DFT results

Experimentally, Cu2ZnGeS4 (I-42m) has a band gap of 2.25 eV (stannite, 300 K, direct). According to HISS, stannite-type Cu2ZnGeS4 has a calculated band gap by HISS of 2.19 eV and a calculated excess of the least direct gap over the band gap by HISS of 0.00 eV. In experiments on CdZn3O4 (alloy, P63mc), the band gap is 2.46 eV (film, near-band-edge luminescence). At the HISS level, CdZn3O4 (P3m1) shows a calculated band gap by HISS of 2.51 eV and a calculated excess of the least direct gap over the band gap by HISS of 0.00 eV.